Simulation summary

Q: What does HSE06@PBE give for SnGeO4 (space group Cmmm)?
A: The calculated minimum direct energy gap is 2.348 eV.

Q: What does B3LYP give for Zr2SSe3 (space group P3m1) (same cell size and shape as Sn2SSe3)?
A: The calculated minimum direct energy gap is 1.953 eV.

Q: What does HSE06@PBE give for monoclinic Ag2CO3?
A: The calculated minimum direct energy gap is 2.584 eV.

Q: What does PBEsol give for RbLiF2 (space group C2/c) (-1% uniaxial strain along [100])?
A: The calculated minimum direct energy gap is 6.415 eV.

Task: estimate the HSE06@PBE result for InGaPAs (space group P-4m2) (-3.6% biaxial strain in the (110) plane).
Answer: calculated minimum direct energy gap 0.979 eV

Q: What does PBEsol give for SnGe2SiO8 (space group Cmm2)?
A: The calculated minimum direct energy gap is 1.345 eV.

Q: What does HSE06 give for CaH2O2 (space group P-3m1)?
A: The calculated minimum direct energy gap is 5.940 eV.

Task: estimate the HSE06@PBE result for Ga2B2N3As (space group Pmm2) (at 3 GPa).
Answer: calculated minimum direct energy gap 1.372 eV

Experimentally, MoO3 (orthorhombic alpha-MoO3, Pnma) has a smallest direct gap of 3.2 eV (nanostructure, diffuse reflectance spectroscopy).
Task: estimate the mBJ result for MoO3 (space group Cmcm) (ε_[001] = -2.4%, uniaxial).
Answer: calculated minimum direct energy gap 1.556 eV

Task: estimate the HSE06 result for NaBaCeAsO6 (space group F-43m) (-4.5% biaxial strain in the (001) plane, other dimensions held).
Answer: calculated minimum direct energy gap 4.350 eV

Task: estimate the PBEsol result for Al3Ga2InN6 (space group P3m1) (ε_[0001] = -1%, uniaxial).
Answer: calculated minimum direct energy gap 1.239 eV

Task: estimate the LDA result for NaH4BO4 (space group P21/c).
Answer: calculated minimum direct energy gap 4.862 eV

As measured, BaTiO3 (tetragonal, P4mm) has a smallest direct gap of 3.05 eV (single crystal, 298 K, from k^2 extrapolation, optical absorption edge).
Task: estimate the GLLB-SC result for BaTiO3 (space group Pm).
Answer: calculated minimum direct energy gap 4.112 eV

Task: estimate the r2SCAN result for Ge2Sc2Te5 (space group P-3m1).
Answer: calculated minimum direct energy gap 0.824 eV

Q: What does HSE06@PBE give for SbBN2 (space group P-3m1) (+4.5% uniaxial strain along [0001])?
A: The calculated minimum direct energy gap is 2.695 eV.

Q: What does PBE+D3(BJ) give for alpha-BeI2 (space group Ibam) (ε_[001] = +0.8%, uniaxial)?
A: The calculated minimum direct energy gap is 4.014 eV.

Q: What does HSE06@PBE give for KSbN2O8 (space group R-3)?
A: The calculated minimum direct energy gap is 4.007 eV.

Task: estimate the HSE06 result for SnHfO4 (space group Cmmm).
Answer: calculated minimum direct energy gap 3.839 eV

Q: What does r2SCAN+rVV10 give for Sn3S5Se (space group P3m1) (at 1 GPa)?
A: The calculated minimum direct energy gap is 1.627 eV.

Task: estimate the HSE06 result for Ge2Si3 (space group C2/m).
Answer: calculated minimum direct energy gap 1.434 eV

Task: estimate the PBE result for BaLa2ZrO6 (space group P21/c).
Answer: calculated minimum direct energy gap 2.519 eV

Q: What does r2SCAN give for PbCdTe2 (space group P3m1)?
A: The calculated minimum direct energy gap is 1.717 eV.

In the lab, unstrained CdF2 (Fm-3m) shows a smallest direct gap of 8.4 eV.
Task: estimate the GW (G₀W₀@PBE) result for cubic CdF2 (same cell size and shape as CaF2).
Answer: calculated minimum direct energy gap 5.885 eV

Task: estimate the PBE+D3(BJ) result for SiSSe (space group P3m1) (same cell size and shape as GeSSe).
Answer: calculated minimum direct energy gap 1.386 eV

Q: What does HSE06@PBE give for Ca2NCl (space group R-3m) (-1% uniaxial strain along [0001])?
A: The calculated minimum direct energy gap is 3.661 eV.

Experiment gives BN (hexagonal (layered), P63/mmc) a smallest direct gap of 6.42 eV (film, 300 K, photocurrent excitation spectroscopy).
Q: What does GW (G₀W₀@PBE) give for h-BN (space group P63/mmc)?
A: The calculated minimum direct energy gap is 5.133 eV.

Q: What does PBE+D3(BJ) give for MgCaBaTeO6 (space group F-43m) (same cell size and shape as BaSrMgTeO6)?
A: The calculated minimum direct energy gap is 1.575 eV.

Task: estimate the HSE06 result for cubic perovskite MgAgF3 (space group Pm-3m).
Answer: calculated minimum direct energy gap 4.804 eV

Task: estimate the PBEsol result for V3Al3N8 (space group P-6) (remark: doubtful: the gap is so narrow that the bands may be crossed or inverted).
Answer: calculated minimum direct energy gap 0.569 eV

Q: What does PBEsol give for GaSc2Y3N6 (space group Cm)?
A: The calculated minimum direct energy gap is 0.822 eV.

Task: estimate the PBE result for HgSrPBr (space group Pmm2).
Answer: calculated minimum direct energy gap 0.992 eV

In experiments on WMoS2Se2 (alloy, P63/mmc), the optical gap is 1.74 eV (nanostructure, UV-Vis absorbance).
Task: estimate the HSE06@PBE result for WMoS2Se2 (space group Pm).
Answer: calculated minimum direct energy gap 1.618 eV